First-principles data

AlSb (F-43m) / r²SCAN / ν (Hill average): 0.256 / Vickers hardness HV from an empirical formula: 4.905 GPa / longitudinal wave velocity of the polycrystalline aggregate: 4.861 km s⁻¹ / transverse elastic wave velocity in the polycrystal: 2.784 km s⁻¹ / elastic-constant Debye temperature TD: 298.1 K [experiment: Poisson's ratio 0.268 (isotropic average of measured elastic constants), Knoop hardness 4 GPa, longitudinal speed of sound 4.91 km/s, transverse speed of sound 2.84 km/s, Debye temperature 292 K (referred to 0 K)]
zinc blende gallium(III) arsenide (F-43m) / GGA-PBEsol / ν (Hill average): 0.241 / Vickers hardness HV from an empirical formula: 6.310 GPa / longitudinal wave velocity of the polycrystalline aggregate: 4.865 km s⁻¹ / transverse elastic wave velocity in the polycrystal: 2.840 km s⁻¹ / elastic-constant Debye temperature TD: 328.9 K [experiment: Poisson's ratio 0.29 (sphalerite), Knoop hardness 750 kgf/mm² (50 g load), longitudinal speed of sound 5.09 km/s (298 K), transverse speed of sound 3.35 km/s (300 K), Debye temperature 344 K (zincblende, 300 K)]
cubic tripotassium bismuthide (Fm-3m) / r²SCAN / ν (Hill average): 0.263
Li₂O (lithia) (Fm-3m) / GGA-PBE / ν (Hill average): 0.169 / longitudinal wave velocity of the polycrystalline aggregate: 9.263 km s⁻¹ / transverse elastic wave velocity in the polycrystal: 5.844 km s⁻¹ / elastic-constant Debye temperature TD: 946.9 K
galena (PbS) (Fm-3m), started as R3m / GGA-PBEsol / ν (Hill average): 0.269 / longitudinal wave velocity of the polycrystalline aggregate: 3.676 km s⁻¹ / transverse elastic wave velocity in the polycrystal: 2.067 km s⁻¹ / elastic-constant Debye temperature TD: 232.1 K [experiment: Poisson's ratio 0.28 (300 K, ultrasonic pulse-echo), longitudinal speed of sound 3.77 km/s (galena, mean value for mineral), transverse speed of sound 2.049 km/s (295 K, Voigt-Reuss-Hill average of measured elastic constants), Debye temperature 227 K (200 K, calorimetric)]
C15 ThOs₂ / GGA-PBEsol / ν (Hill average): 0.432 / longitudinal wave velocity of the polycrystalline aggregate: 3.874 km s⁻¹ / transverse elastic wave velocity in the polycrystal: 1.337 km s⁻¹ / elastic-constant Debye temperature TD: 170.9 K
V₄CN₃ (Pm-3m), under an applied pressure of 7.5 GPa / GGA-PBEsol / ν (Hill average): 0.262 / longitudinal wave velocity of the polycrystalline aggregate: 10.10 km s⁻¹ / transverse elastic wave velocity in the polycrystal: 5.732 km s⁻¹ / elastic-constant Debye temperature TD: 936.0 K
rock-salt PbTe (Fm-3m) / GGA-PBEsol / ν (Hill average): 0.247 / longitudinal wave velocity of the polycrystalline aggregate: 3.135 km s⁻¹ / transverse elastic wave velocity in the polycrystal: 1.818 km s⁻¹ / elastic-constant Debye temperature TD: 186.7 K [experiment: Poisson's ratio 0.26, longitudinal speed of sound 2910 m/s (rock-salt, ultrasonic), transverse speed of sound 1610 m/s (300 K, ultrasonic pulse-echo), Debye temperature 168 K (rocksalt, single crystal, calorimetric, thermal relaxation calorimetry)]
La₃Sn (Pm-3m) / GGA-PBEsol / ν (Hill average): 0.263 / longitudinal wave velocity of the polycrystalline aggregate: 3.399 km s⁻¹ / transverse elastic wave velocity in the polycrystal: 1.927 km s⁻¹ / elastic-constant Debye temperature TD: 204.7 K
rock-salt PbSe (Fm-3m) / vdW-DF-cx / ν (Hill average): 0.262 / longitudinal wave velocity of the polycrystalline aggregate: 3.349 km s⁻¹ / transverse elastic wave velocity in the polycrystal: 1.903 km s⁻¹ / elastic-constant Debye temperature TD: 204.0 K [experiment: Poisson's ratio 0.29 (300 K, from measured sound speeds, ultrasonic pulse-echo), longitudinal speed of sound 3200 m/s (300 K, ultrasonic pulse-echo), transverse speed of sound 1760 m/s (NaCl type), Debye temperature 138 K (cubic, single crystal)]
cubic palladium diselenide, starting from the Pbca phase / rVV10 / ν (Hill average): 0.404 / longitudinal wave velocity of the polycrystalline aggregate: 3.905 km s⁻¹ / transverse elastic wave velocity in the polycrystal: 1.569 km s⁻¹ / elastic-constant Debye temperature TD: 191.2 K
AlN (F-43m) / PBEsol+D3(BJ) / ν (Hill average): 0.259 / Vickers hardness HV from an empirical formula: 18.05 GPa / longitudinal wave velocity of the polycrystalline aggregate: 10.56 km s⁻¹ / transverse elastic wave velocity in the polycrystal: 6.021 km s⁻¹ / elastic-constant Debye temperature TD: 915.1 K [experiment: AlN (P63mc): Knoop hardness 1200 kgf/mm² (ceramic, 100 g load), longitudinal speed of sound 10.73 km/s (ceramic, sample density 3.254 g/cm3), transverse speed of sound 6.396 km/s (single crystal, average of measured single-crystal elastic constants), Debye temperature 1150 K (298 K); AlN (hexagonal, P63mc): Poisson's ratio 0.25 (ceramic)]
vacancy-ordered double perovskite cesium hexachlorotungstate(IV) / GGA-PBE / ν (Hill average): 0.291 / longitudinal wave velocity of the polycrystalline aggregate: 1.944 km s⁻¹ / transverse elastic wave velocity in the polycrystal: 1.055 km s⁻¹ / elastic-constant Debye temperature TD: 109.5 K
zinc blende cadmium(II) selenide (F-43m) / GGA-PBEsol / ν (Hill average): 0.364 / longitudinal wave velocity of the polycrystalline aggregate: 3.607 km s⁻¹ / transverse elastic wave velocity in the polycrystal: 1.666 km s⁻¹ / elastic-constant Debye temperature TD: 183.9 K [experiment: CdSe (P63mc): Poisson's ratio 0.37, longitudinal speed of sound 3.86 km/s (single crystal, 300 K, piezoelectrically active mode), transverse speed of sound 1.59 km/s, Debye temperature 181 K]
Cd3ZnS4 (P-43m) / GGA-PBEsol / ν (Hill average): 0.356 / longitudinal wave velocity of the polycrystalline aggregate: 4.453 km s⁻¹ / transverse elastic wave velocity in the polycrystal: 2.104 km s⁻¹ / elastic-constant Debye temperature TD: 246.8 K
zinc-blende InP (F-43m) / LDA / ν (Hill average): 0.294 / Vickers hardness HV from an empirical formula: 5.120 GPa / longitudinal wave velocity of the polycrystalline aggregate: 4.886 km s⁻¹ / transverse elastic wave velocity in the polycrystal: 2.641 km s⁻¹ / elastic-constant Debye temperature TD: 300.5 K [experiment: Poisson's ratio 0.292 (isotropic average of measured elastic constants), Knoop hardness 401 kgf/mm² (zincblende), longitudinal speed of sound 5.13 km/s (zincblende, 300 K), transverse speed of sound 3.1 km/s (zincblende, 300 K), Debye temperature 422 K (300 K, calorimetric)]
LiCdBi (F-43m) / vdW-DF-cx / ν (Hill average): 0.343 / longitudinal wave velocity of the polycrystalline aggregate: 2.775 km s⁻¹ / transverse elastic wave velocity in the polycrystal: 1.355 km s⁻¹ / elastic-constant Debye temperature TD: 152.3 K
γ-CuBr (F-43m) / GGA-PBE / ν (Hill average): 0.375 / longitudinal wave velocity of the polycrystalline aggregate: 3.410 km s⁻¹ / transverse elastic wave velocity in the polycrystal: 1.523 km s⁻¹ / elastic-constant Debye temperature TD: 178.1 K [experiment: longitudinal speed of sound 3.33 km/s (single crystal, low temperature, resonant Brillouin scattering), Debye temperature 207 K (300 K)]
inverse perovskite lithium strontium hydride / LAK / ν (Hill average): 0.104 / longitudinal wave velocity of the polycrystalline aggregate: 6.159 km s⁻¹ / transverse elastic wave velocity in the polycrystal: 4.093 km s⁻¹ / elastic-constant Debye temperature TD: 597.0 K
Cr₃GaO (Pm-3m) / GGA-PBEsol / ν (Hill average): 0.287 / longitudinal wave velocity of the polycrystalline aggregate: 7.418 km s⁻¹ / transverse elastic wave velocity in the polycrystal: 4.056 km s⁻¹ / elastic-constant Debye temperature TD: 608.5 K
ZrVF₆ (Fm-3m) / GGA-PBE / ν (Hill average): 0.312
antiperovskite Sc₃BIn / GGA-PBEsol / ν (Hill average): 0.216 / longitudinal wave velocity of the polycrystalline aggregate: 6.076 km s⁻¹ / transverse elastic wave velocity in the polycrystal: 3.657 km s⁻¹ / elastic-constant Debye temperature TD: 444.4 K
AgAu₇ (Fm-3m) / GGA-PBE / ν (Hill average): 0.408 / longitudinal wave velocity of the polycrystalline aggregate: 3.132 km s⁻¹ / transverse elastic wave velocity in the polycrystal: 1.234 km s⁻¹ / elastic-constant Debye temperature TD: 159.0 K
Ca₃AsBr₃ (Pm-3m) / GGA-PBEsol / ν (Hill average): 0.235 / longitudinal wave velocity of the polycrystalline aggregate: 4.429 km s⁻¹ / transverse elastic wave velocity in the polycrystal: 2.607 km s⁻¹ / elastic-constant Debye temperature TD: 280.7 K
cubic gallium(III) antimonide / r²SCAN / ν (Hill average): 0.247 / Vickers hardness HV from an empirical formula: 4.811 GPa / longitudinal wave velocity of the polycrystalline aggregate: 4.150 km s⁻¹ / transverse elastic wave velocity in the polycrystal: 2.404 km s⁻¹ / elastic-constant Debye temperature TD: 259.0 K [experiment: Poisson's ratio 0.248 (isotropic average of measured elastic constants), Knoop hardness 448 kgf/mm² (zincblende, 300 K), longitudinal speed of sound 4.26 km/s (298 K), transverse speed of sound 2.52 km/s, Debye temperature 270 K (ZnS type)]
GeSnO₃ (Pm-3m) / LDA / ν (Hill average): 0.306 / longitudinal wave velocity of the polycrystalline aggregate: 6.776 km s⁻¹ / transverse elastic wave velocity in the polycrystal: 3.584 km s⁻¹ / elastic-constant Debye temperature TD: 515.3 K
K₄SnS₄ (P-43m) / GGA-PBEsol / ν (Hill average): 0.293 / longitudinal wave velocity of the polycrystalline aggregate: 3.543 km s⁻¹ / transverse elastic wave velocity in the polycrystal: 1.918 km s⁻¹ / elastic-constant Debye temperature TD: 205.5 K
cubic barium titanium oxide / r²SCAN / ν (Hill average): 0.229 / longitudinal wave velocity of the polycrystalline aggregate: 7.481 km s⁻¹ / transverse elastic wave velocity in the polycrystal: 4.433 km s⁻¹ / elastic-constant Debye temperature TD: 625.3 K [experiment: BaTiO3 (P4mm): longitudinal speed of sound 5.47 km/s (ceramic, poled, along poling axis), transverse speed of sound 3160 m/s (298 K, poled ceramic, constant D); BaTiO3 (tetragonal, P4mm): Poisson's ratio 0.332 (polycrystal, 293 K, isotropic average from single-crystal data)]
zinc blende ZnTe / LDA / ν (Hill average): 0.294 / longitudinal wave velocity of the polycrystalline aggregate: 3.928 km s⁻¹ / transverse elastic wave velocity in the polycrystal: 2.120 km s⁻¹ / elastic-constant Debye temperature TD: 233.9 K [experiment: Poisson's ratio 0.3 (isotropic average of measured elastic constants), longitudinal speed of sound 3.8 km/s (298 K), Debye temperature 230 K (calorimetric, low-temperature heat capacity)]
ZrC (zirconium monocarbide) (Fm-3m), fixed TiC cell / GGA-PBEsol / ν (Hill average): 0.299 / longitudinal wave velocity of the polycrystalline aggregate: 10.39 km s⁻¹ / transverse elastic wave velocity in the polycrystal: 5.564 km s⁻¹ / elastic-constant Debye temperature TD: 861.7 K [experiment: unstrained ZrC (NaCl type, Fm-3m): Debye temperature 617 K (298 K, diffraction, X-ray Debye-Waller factors); unstrained ZrC (cubic, Fm-3m): Poisson's ratio 0.196 (293 K, polycrystal average from single-crystal data)]
Hf₃TiC₄ (Pm-3m) / GGA-PBEsol / ν (Hill average): 0.201 / longitudinal wave velocity of the polycrystalline aggregate: 6.735 km s⁻¹ / transverse elastic wave velocity in the polycrystal: 4.120 km s⁻¹ / elastic-constant Debye temperature TD: 596.4 K
zinc-blende MgSe (F-43m) / r2SCAN+D4 / ν (Hill average): 0.345 / longitudinal wave velocity of the polycrystalline aggregate: 4.760 km s⁻¹ / transverse elastic wave velocity in the polycrystal: 2.315 km s⁻¹ / elastic-constant Debye temperature TD: 261.6 K